First-principles data

hybrid DFT (HSE06) gives monoclinic ScYC in P2/m (uniaxial strain ε = +2.4% along [010]) a calculated band gap of 0.00 eV.

hybrid DFT (HSE06) gives tetragonal CdBeGe2As4 in I-4 (uniaxial [001] strain of +2%, laterally clamped) a calculated band gap of 0.95 eV.

revPBE0 predicts that AgInS2 in P-4m2 has a calculated band gap of 2.09 eV. In the lab, AgInS2 (chalcopyrite, I-42d) shows a band gap of 1.9 eV (298 K, low-temperature form).

HSE06+D3(BJ) predicts that orthorhombic HfSSe in Pmn2_1 has a calculated band gap of 1.50 eV.

hybrid DFT (HSE06) gives orthorhombic AlB4N5 in Imm2 (biaxially strained by -1% in the (001) plane) a calculated band gap of 4.60 eV.

GW (G0W0@PBE) predicts that cubic MnCo in Pm-3m has a calculated band gap of 0.00 eV.

DD-PBE0 gives tetragonal BeGeN2 in I-42d a calculated band gap of 4.73 eV. Measurements on BeGeN2 (Pmc21) find a band gap of 4.9 eV (powder, diffuse reflectance).

DFT (r2SCAN) gives trigonal HgHfTe2 in P3m1 (remark: doubtful) a calculated band gap of 0.00 eV.

hybrid DFT (HSE06) predicts that tetragonal AlAgPd2 in P4/mmm has a calculated band gap of 0.00 eV.

hybrid DFT (HSE06) gives monoclinic Ge8SnSi in Cm a calculated band gap of 0.54 eV.

rVV10 predicts that rhombohedral TaWTe4 in R3m has a calculated band gap of 0.00 eV.

DFT (LDA) gives tetragonal Al2MgS4 in P-42m a calculated band gap of 2.75 eV. Measurements on Al2MgS4 (Pnma) find an optical gap of 4.33 eV (at 13 K, by optical absorption, on a single crystal).

N12-SX predicts that rhombohedral Al3GaN4 in R3m has a calculated band gap of 4.12 eV. As measured, Al3GaN4 (alloy, P63mc) has a band gap of 5.2 eV (film, doped, 295 K, photoluminescence).

hybrid DFT (HSE06) predicts that W3Mo5 in P4/mmm has a calculated band gap of 0.00 eV.

hybrid DFT (HSE06) predicts that In2GaAlAs4 in Pm has a calculated band gap of 0.81 eV.

HSE06+D3 gives O in Cmcm a calculated band gap of 2.27 eV.